| crystal | symmetry | case | functional | remark | result | lab value |
|---|---|---|---|---|---|---|
| CsKMgSe2 | P-4m2 | - | GW (G0W0@PBE) | - | calculated minimum direct energy gap 3.141 eV | - |
| Ge3Si3N8 | Imm2 | - | HSE06@PBE | - | calculated minimum direct energy gap 3.264 eV | - |
| ordered InSb0.5As0.5 | No. 115 | - | r2SCAN meta-GGA | - | bulk modulus B_0 50 GPa | - |
| ordered Cd0.5Zn0.5Se | No. 115 | - | HSE06@PBE | - | calculated minimum direct energy gap 1.560 eV | Cd0.5Zn0.5Se (alloy, F-43m): band gap = 2.1 eV (experimental value quoted from Adachi's 2009 compilation) |
| CoPS3 | C2 | - | DFT-LDA | not the ground state | average DOS within approximately ±0.2 eV of the Fermi level 0.550 states/eV per atom | - |
| Ga4ISe2S | No. 8 | - | DFT-LDA | doubtful: it relaxed to a cell whose proportions differ from the given one's by over 8% | calculated energy gap 0.00 eV | - |
| Cd3Se2Te | No. 156 | +1% biaxial strain in the (0001) plane | r2SCAN meta-GGA | without LO-TO splitting | highest-frequency Γ mode without LO–TO splitting 187 cm-1 | - |
| ZrV2SSe5 | P3m1 | - | HSE06 hybrid DFT | - | calculated energy gap 0.00 eV | - |
| rutile ZnF2 | P42/mnm | -3% uniaxial strain along [001] | PBE+D3 | doubtful | direction-averaged hole mass m_h (harmonic mean) 2.996 m0 | - |
| ordered In0.25Ga0.75Te0.5Se0.5 | No. 156 | -3% biaxial strain in the (0001) plane | PBE+D3(BJ) | - | strain component in the direction normal to (0001) 2.263 % | - |
| In4Al4As7Sb | Pm | +1% biaxial strain in the (001) plane | DFT (PBE) | - | volume 27.4 A^3/atom | - |
| ordered Ta0.5Nb0.5P | No. 156 | - | DFT (PBE) | doubtful | average DOS within approximately ±0.2 eV of the Fermi level 0.411 states/eV per atom | - |